SrZrN2 (R-3m)
functional: hybrid DFT (HSE06)
lattice constant a: 3.360 Å
lattice constant c: 17.70 Å
density: 5.955 g/cm³
mean distance to the nearest neighbour: 2.359 Å
mean distance from Sr to its 6 nearest neighbours: 2.627 Å
experiment: a = 3.373, c = 17.676 Å (powder X-ray diffraction)

wurtzite cadmium selenide, +0.5% biaxial strain in the (10-10) plane
functional: DFT (r2SCAN)
volume: 29.0 Å³ per atom
experiment: unstrained CdSe (P63mc): volume = 28.05 Å³/atom (diffraction)

HgSb2S2Cl2 (C2/m)
functional: PET-OMat-S (machine-learned potential)
remark: doubtful: it relaxed to a cell whose proportions differ from the given one's by over 8%
energy of formation: -0.53 eV per atom

C40 vanadium disilicide
functional: PET-OMat-S (machine-learned potential)
volume: 12.8 Å³ per atom
experiment: volume = 12.82 Å³/atom (diffraction)

Nb3Mo2WB6 (C2)
functional: MACE-MPA-0 (machine-learned potential)
energy of formation: -0.65 eV per atom

iron trigallide (FeGa3) (P42/mnm)
functional: hybrid DFT (HSE06)
energy of formation: 0.05 eV per atom
experiment: formation enthalpy = -99.2 kJ/mol (powder, 298 K, direct synthesis calorimetry)

Ti2HfC3 (Immm)
functional: HISS
elastic Debye temperature: 765.8 K

BaZrWO6 (P312)
functional: r2SCAN+rVV10
hole mass (harmonic mean over directions): 1.133 m_e

CuPd2Al4 (Cmmm)
functional: DFT (PBEsol)
bulk modulus: 138 GPa

Ti4Bi2Sb5As (Amm2), -2.4% biaxial strain in the (010) plane
functional: DFT (PBEsol)
volume: 20.4 Å³ per atom

Cu2GaAlSe4 (I-4), on the lattice of Cu2GaAlS4
functional: hybrid DFT (HSE06)
calculated band gap: 2.55 eV
experiment: unstrained CuAl0.5Ga0.5Se2 (alloy): band gap = 2.21 eV (single crystal, 10 K, from A exciton series, wavelength-modulated reflectivity)

CuAg2C3N3Se2S (Cm)
functional: DFT (PBEsol)
hole mass (harmonic mean over directions): 0.577 m_e
shear modulus (Hill average): 8.96 GPa
Young's modulus (Hill average): 24.83 GPa
highest zone-centre vibration of the computed cell: 2189 cm⁻¹
energy of mixing from CuAg2C3N3S3 and CuAg2C3N3Se3 in the Cm structure: 1.898 meV/atom
Poisson's ratio (Hill average): 0.385